Simulation summary

At the r2SCAN+D3(BJ) level, NbW₃Se₅Te₃ (space group P3m1) shows a calculated energy band gap of 0.00 eV. According to HSE, TiCu₂ (space group Cmcm) has a calculated energy band gap of 0.00 eV. According to HSEsol, MoB (molybdenum monoboride) (space group I4₁/amd) (under uniaxial strain of +3% in the [001] direction) has a calculated energy band gap of 0.00 eV. Experimentally, unstrained MoB (α, I41/amd) has a band gap of 0 eV (metallic, no gap). At the LDA level, IrRh₂Fe₃Pt₂ (space group Fmmm) (in the unit cell of IrRh₂Fe₃Co₂) shows a calculated energy band gap of 0.00 eV. According to MS1, In₃GaAl₂Sb₆ (space group Cm) (Cm-type order, 67% pairs of dissimilar atoms) has a calculated energy band gap of 0.42 eV. According to LDA, TiO2 (space group P63/mmc) (at 8 GPa) has a calculated energy band gap of 3.59 eV. When TiO2 (phase not stated) at ambient pressure is measured, the band gap is 3.0 eV (298 K). At the HSE level, Ta2WFe (space group P4/mmm) (spins alternating (001) planes) shows a calculated energy band gap of 0.00 eV. At the HSE level, GaGeBi₂ (space group Fm3̄m) shows a calculated energy band gap of 0.00 eV. At the GW (G0W0@HSE06) level, C₂HgN₂O₂ (space group Cmce) shows a calculated energy band gap of 6.47 eV. Experiment gives it an optical gap of 4.4 eV (optical measurement). According to HSE06@PBE, C₆NH₆Br₃ (space group P2₁/m) has a calculated energy band gap of 4.46 eV. According to mBEEF, LiZrPdGa (space group P4̄3m) (in the unit cell of LiZrPdAl) has a calculated energy band gap of 0.00 eV. At the RS-DDH level, KLaCl₄ (space group P4/mmm) (in the unit cell of KLaBr₄) shows a calculated energy band gap of 6.90 eV.